KNO2 (Cm): calculated and measured properties

Formation energy
- expt.: -370.2 kJ/mol, or -0.9592 eV/atom (formation enthalpy, monoclinic, 298 K)
- calculated, HSE06: -0.934 eV/atom
- calculated, r²SCANh: -0.958 eV/atom
- calculated, PBEsol: -1.024 eV/atom
- calculated, MACE-MPA-0 (machine-learned potential): -1.113 eV/atom
- calculated, r²SCAN+rVV10: -1.019 eV/atom
- calculated, rev-vdW-DF2: -1.03 eV/atom
- calculated, r2SCAN: -0.978 eV/atom
- calculated, LDA: -1.292 eV/atom
- calculated, MS-B86bl: -0.834 eV/atom
- calculated, RPA@r²SCAN: -0.969 eV/atom
- calculated, PBEsol+D3(BJ): -1.158 eV/atom

Density
- expt.: 1.915 g/cm³ (monoclinic)
- calculated, r2SCAN: 1.95 g/cm³
- calculated, r²SCANh: 1.96 g/cm³
- calculated, HSE06: 1.86 g/cm³
- calculated, r²SCAN+rVV10: 2.05 g/cm³
- calculated, rev-vdW-DF2: 1.93 g/cm³
- calculated, PBEsol: 1.918 g/cm³

Volume
- expt.: 18.41 Å³/atom (diffraction)
- calculated, HSE06: 19 Å³/atom
- calculated, r²SCAN+rVV10: 17.21 Å³/atom
- calculated, revPBE+D3(BJ): 19.52 Å³/atom
- calculated, WC: 18.66 Å³/atom
- calculated, r2SCAN: 18.09 Å³/atom
- calculated, rev-vdW-DF2: 18.29 Å³/atom
- calculated, MACE-MPA-0 (machine-learned potential): 19.64 Å³/atom
- calculated, r²SCANh: 18.03 Å³/atom
- calculated, PBEsol+D3(BJ): 17.61 Å³/atom
- calculated, MACE-MPA-0+D3(BJ) (machine-learned potential): 18.64 Å³/atom
- calculated, LDA: 16.7 Å³/atom
- calculated, PBEsol: 18.42 Å³/atom
- calculated, MS-B86bl: 20.86 Å³/atom